Calculated properties

crystal	symmetry	system	functional	remark	result	experiment
Ta-Nb-Cr-Mo compound TaNb2Cr2Mo	Cmmm	-	HSE	without LO-TO splitting	highest zone-center phonon frequency 277 cm-1	-
Y2Se2Te	Immm	-	RS-DDH	-	calculated band gap 2.3 eV	-
GaAlAs2 (gallium aluminum arsenide)	P21/m	-	PET-MAD-S 1.6+D3(BJ) (machine-learned potential)	-	mean lattice thermal conductivity at 300 K 33.46 W/(m K); mean lattice thermal conductivity at 300 K with a single isotope of each element 33.97 W/(m K)	Al0.5Ga0.5As (alloy, F-43m): thermal conductivity 11 W/(m K) (alloy)
Ca-La-Pr-Zn compound CaLaPrZn	I4/mmm	-	GGA-PBEsol	-	volume 31 Å³/atom	-
Os3Al	Fm-3m	-	TM	-	density of states within about 0.2 eV of the Fermi level 1.025 states/eV per atom; mean Fermi velocity 2.557 10⁵ m/s	-
La-In-Cd compound La2InCd	P4/mmm	-	PET-MAD-S 1.6 (machine-learned potential)	-	shear modulus (Hill average) 8.68 GPa; Young's modulus (Hill average) 24.47 GPa; elastic constant C11 45.46 GPa; elastic constant C12 44.52 GPa; elastic constant C13 43.71 GPa; elastic constant C33 54.56 GPa	-
Sn2S3Te	C2/m	-	HSE06+D3(BJ)	-	density of states within about 0.4 eV of the Fermi level 0.054 states/eV per atom	-
KNa2Cu3P2 (potassium sodium copper phosphide)	R-3m	-	r²SCAN	without LO-TO splitting	highest zone-center phonon frequency 386 cm-1	-
Sr-Hg-Mg compound SrHg2Mg2	I4/mmm	-	r²SCAN	-	density of states within about 0.2 eV of the Fermi level 0.523 states/eV per atom	-
KInH2 (potassium indium hydride)	Cmcm	-	HSE	-	lattice constant b 12.75 Å; lattice constant c 4.971 Å; mean distance from In to its 2 nearest neighbours 1.828 Å	-
EuGe2-type barium disilicide	-	+0.75% equibiaxial strain in (0001)	r2SCAN+D3(BJ)	-	volume 25 Å³/atom	unstrained BaSi2 (P-3m1): volume 25.20 Å³/atom (diffraction)
Rh-Al-Sn compound Rh2Al2Sn	P-3m1	-	r²SCAN	-	volume 17 Å³/atom	-
SrZn2InGa	I4mm	-	GGA-PBEsol	-	lowest optical phonon at the zone centre (negative if imaginary) 41.62 cm⁻¹; resistivity from phonons at 300 K (in the basal plane) 19.46 μΩ cm; resistivity from phonons at 300 K (along c) 14.72 μΩ cm; electron-phonon coupling constant λ 0.507; electrons' mean free path at 300 K 8.196 nm	-
TiSn3S6Se2	C2/m	-	r²SCAN	-	hole mass (harmonic mean over directions) 0.984 m_e	-
ZrNH	F-43m	-	SCAN	-	calculated smallest direct gap 2.325 eV	-
Ta5MoN6 (tantalum molybdenum nitride)	P-6	-	N12	-	volume 11 Å³/atom	-
Sr3SSe2	P-3m1	under uniaxial strain of -0.5% in the [1-100] direction	HSE	-	lowest optical phonon at the zone centre (negative if imaginary) 77.91 cm⁻¹	-
Ta-W-V compound Ta2W3V4	P-3m1	-	BEEF-vdW	-	volume 15 Å³/atom	-
Sr-Ag-Y compound SrAg2Y	Fm-3m	-	rMS-RPBEl	-	formation energy -0.2 eV/atom	-
BiSbV2O8	P2	-	r²SCAN	-	volume 16 Å³/atom	-
BaAl4Ge2Si	P4/mmm	-	SevenNet-l3i5 (machine-learned potential)	doubtful: it relaxed to a cell whose proportions differ from the given one's by over 8%	lowest optical phonon at the zone centre (negative if imaginary) 29.12 cm⁻¹	-
Ti2CGe MAX phase	P63/mmc	+0.5% equibiaxial strain in (10-10)	GGA-PBEsol	-	volume 13 Å³/atom	-
Ti2VSi6 (titanium vanadium silicide)	C222	-	PET-OMat-S (machine-learned potential)	without LO-TO splitting	highest zone-center phonon frequency 406 cm-1	-
Zr3S2Se4	P-3m1	-	HISS	-	calculated band gap 1.3 eV	-